{"formula": "WTaTe4", "sg": "Pmn21", "xc": "r²SCAN+rVV10", "electronic density of states at the Fermi level N(E_F) [per eV per atom]": 0.37}
{"formula": "IrMnY", "sg": "Imma", "xc": "r2SCAN", "small-sphere absorption in water over the 400–700 nm range [μm²/μm³]": 14, "small-sphere absorption in water over the 700–1350 nm range [μm²/μm³]": 5.1}
{"formula": "low-temperature clinopyroxene CrLiSi2O6", "experimental value": "CrLiSi2O6 (C2/c): volume = 10.15 Å³/atom (335 K, diffraction)", "xc": "r²SCAN+U", "cell volume per atom [Å³/atom]": 10.1}
{"formula": "Pt6BaSb4", "sg": "I-42m", "xc": "r2SCAN", "ε″ (interband, 0.5 eV)": 73, "ε″ (interband, 0.75 eV)": 38, "ε″ (interband, 1 eV)": 32, "ε″ (interband, 1.25 eV)": 24, "ε″ (interband, 1.5 eV)": 21, "ε″ (interband, 2 eV)": 18}
{"formula": "BaCa2Zn", "sg": "P4/mmm", "xc": "r2SCAN", "ε″ (interband, 0.5 eV)": 66, "ε″ (interband, 0.75 eV)": 35, "ε″ (interband, 1 eV)": 22, "ε″ (interband, 1.25 eV)": 16, "ε″ (interband, 1.5 eV)": 14, "ε″ (interband, 2 eV)": 10}
{"formula": "C10H22O4SeSn2", "sg": "P-1", "xc": "r²SCAN+rVV10", "number of 5s electrons per tin atom in filled states": 1.0, "mean energy of the filled tin 5s states measured from the valence band edge [eV]": -6.65, "number of 5p electrons per tin atom in filled states": 1.5, "mean energy of the filled tin 5p states measured from the valence band edge [eV]": -3.22, "number of 1s electrons per hydrogen atom in filled states": 0.7, "mean energy of the filled hydrogen 1s states measured from the valence band edge [eV]": -5.17}
{"formula": "Y3BO3S3", "sg": "P-1", "xc": "r2SCAN", "bandgap pressure coefficient α_P [meV/GPa]": -21.5, "theoretical derivative of the band gap with respect to ln V [eV]": 2.16, "theoretical slope of the minimum direct gap vs. ln(V/V_0) [eV]": 2.06, "bulk modulus [GPa]": 101}
{"formula": "Ca2Pt2In", "sg": "Immm", "xc": "r2SCAN", "ρλ along the worst axis [×10⁻¹⁶ Ω m²]": 25.2}